Calculations on SrLa2S2F4 (space group I4/mmm) with r2SCAN yield a mean atomic volume of 18.1 A^3/atom.
Calculations on PdNiAu6 (space group I4/mmm) with PBEsol yield a mean atomic volume of 15.9 A^3/atom.
With r2SCAN, we obtain for Cr2Fe5 (space group I4/mmm) a mean atomic volume of 11.5 A^3/atom.
With PBEsol, we obtain for ZrFe<sub>4</sub>Si<sub>2</sub> (space group P4<sub>2</sub>/mnm) a mean atomic volume of 12.2 A^3/atom.
Calculations on Mg<sub>2</sub>Rh<sub>3</sub>In (space group P4/mmm) with PET-MAD-S 1.6 (machine-learned potential) yield a mean atomic volume of 15.3 A^3/atom.
With HSE06, we obtain for PbHgSe<sub>2</sub> (space group P3m1) a mean atomic volume of 30.1 A^3/atom.
When ZnAs2 (P21/c) is measured, the volume is 23.29 Å³/atom (diffraction). Calculations on monoclinic ZnAs<sub>2</sub> with HSE06 yield a mean atomic volume of 23.7 A^3/atom.
With r2SCAN, we obtain for Mg<sub>4</sub>SnSe<sub>3</sub>Te<sub>2</sub> (space group Cm) a mean atomic volume of 24.1 A^3/atom.